formula; symmetry; system; method; remark; result; measured
T2-Al₂C₂Mg; -; -; DFT-PBE; -; volume per atom 11.6 A^3/atom; volume = 11.49 Å³/atom (298 K, diffraction)
MnCl2; C2/m; -; LDA+U; -; largest local spin magnetic moment μ_spin 4.569 Bohr magnetons; -
beta-platinum(IV) oxide; Pnnm; biaxial ε∥ = -2.4%, (001) plane; DFT-PBE; -; "largest Pt–ligand distance in the first coordination shell 2.029 Å; strain along the (001) plane normal 1.628 %"; -
GaLiMo₂O₈; P1̄; biaxial ε∥ = -3.6%, (010) plane; DFT-PBEsol; -; "lowest optical-branch frequency at the BZ center (negative for an imaginary mode) 85.25 cm^-1; ⟨ε∞⟩ 4.044; isotropically averaged refractive index n(λ → ∞) 2.011"; -
PbSe₂Yb; R3̄m; -; DFT-PBEsol; -; volume per atom 26.6 A^3/atom; -
TiGe2; Cmcm; -; DFT-PBE; -; E − E(Immm) -138.2 meV atom⁻¹; -
CoCuSi₄; R3̄m; biaxial ε∥ = +1.5%, (0001) plane; DFT-PBE; -; "DOS within ~0.2 eV of EF 0.292 states/eV per atom; strain energy Es 4.919 meV atom⁻¹; mean in-plane normal stress in the tension-positive convention 3.629 GPa"; -
O₆Pb₂SbV; Pmm2; -; MACE-MPA-0 (machine-learned potential); -; volume per atom 15.6 A^3/atom; -
Al₂GaN₂Sb; P3m1; -; DFT (LDA); without LO-TO splitting; highest Γ-point phonon frequency 711 cm^-1; -
HfSiO4; Cmmm; -; DFT-PBE; -; volume per atom 10.3 A^3/atom; HfSiO4 (I41/amd): volume = 10.73 Å³/atom (diffraction)
CuFeMn₄S₈; F4̄3m; -; DFT (LDA); -; magnetization M 0.50 μB/atom; -
V2STe2; P3m1; -2.4% biaxial strain in the (0001) plane; DFT-PBE; -; computed bandgap energy 0.00 eV; -
STeZn₂; P3m1; -2.25% uniaxial deformation along [11̄00]; PET-MAD-S 1.6 (machine-learned potential); -; volume per atom 23.7 A^3/atom; -
InAlP2; P3m1; -; HSE06@PBE; -; computed Eg (direct) 2.405 eV; In0.5Al0.5P (zincblende random alloy, F-43m): smallest direct gap = 2.6 eV (film, low-temperature optical absorption)
Al₂PSb; R3m; biaxial ε∥ = -0.8%, (112̄0) plane; DFT-PBEsol; -; volume per atom 24.4 A^3/atom; -
AlGa₂O₆Sc; Cm; biaxial ε∥ = +4.5%, (001) plane; DFT-r2SCAN; -; average electron effective mass 0.36 mₑ; -
Ge₂N₂O; Cmc2₁; -; PET-OMat-S (machine-learned potential); -; volume per atom 14.3 A^3/atom; volume = 13.68 Å³/atom (diffraction)
beta-cristobalite silicon dioxide; Fd3̄m; +2.4% uniaxial deformation along [001]; DFT-PBEsol; -; volume per atom 17.2 A^3/atom; unstrained SiO2 (Fd-3m): volume = 15.04 Å³/atom (diffraction)
GaO₃Sc; R32; biaxial ε∥ = +2.4%, (0001) plane; DFT-PBE; -; lowest optical-branch frequency at the BZ center (negative for an imaginary mode) 150.9 cm^-1; -
CdGeHfMgO₆; R3; -; mBJ; -; computed bandgap energy 5.05 eV; -
In8P7As; R3; -; PET-OMat-S (machine-learned potential); -; volume per atom 24.5 A^3/atom; -
Cu₂As₂O₇ (copper(II) pyroarsenate); C2/m; -; PBE+U; -; largest local spin magnetic moment μ_spin 0.742 Bohr magnetons; -
AlCo₂Ta; P4/mmm; -; DFT-PBE; -; incompressibility 200 GPa; -
MgCd2HgTe4; Pm; -2.25% uniaxial strain along [010]; rSCAN; -; computed Eg (direct) 1.027 eV; -
Al₇Ni; C2/m; biaxial ε∥ = -1.5%, (001) plane; DFT-PBEsol; -; "a 17.65 Å; unit-cell parameter b 2.778 Å; cell parameter along the c axis 4.822 Å; ρ_calc 3.486 g/cm³; mean nearest-neighbour distance 2.649 Å; minimum first-shell distance around Ni 2.551 Å"; -
Sb₂S₃ (antimony(III) sulfide); R3̄m; biaxial ε∥ = -1.2%, (0001) plane; DFT-HSE06; -; computed bandgap energy 0.58 eV; unstrained Sb2S3 (antimonite, Pnma): band gap = 1.7 eV
GeS₄Se₄SiSn₂; C2; -; DFT-r2SCAN; -; volume per atom 28.0 A^3/atom; -
Hg₂SeTe; P3m1; +1.2% uniaxial deformation along [112̄0]; Stillinger-Weber (force field); -; "strain energy Es 0.622 meV atom⁻¹; uniaxial stress (+ tensile, − compressive) 0.566 GPa"; -
Mg4CdSe5; R3m; -; MACE-MPA-0 (machine-learned potential); -; formation enthalpy -1.13 eV/atom; -
MoSe₂ (molybdenum diselenide); -; free-standing 2D crystal, +2% in-plane uniaxial strain perpendicular to the shortest lattice vector, other dimensions fixed; DFT-HSE06; -; computed bandgap energy 1.93 eV; -
Co₃Fe₁₃; P4/mmm; -; DFT-PBEsol; -; "DOS within ~0.4 eV of EF 0.781 states/eV per atom; spin polarisation in the vicinity of the Fermi level 7.92 %; largest local spin magnetic moment μ_spin 2.443 Bohr magnetons"; -
LiGaS₂ (lithium gallium sulfide); P3̄m1; biaxial ε∥ = -3%, (0001) plane; PET-OMAD-S+D3(BJ) (machine-learned potential); -; volume per atom 14.7 A^3/atom; unstrained LiGaS2 (Pna21): volume = 20.01 Å³/atom (diffraction)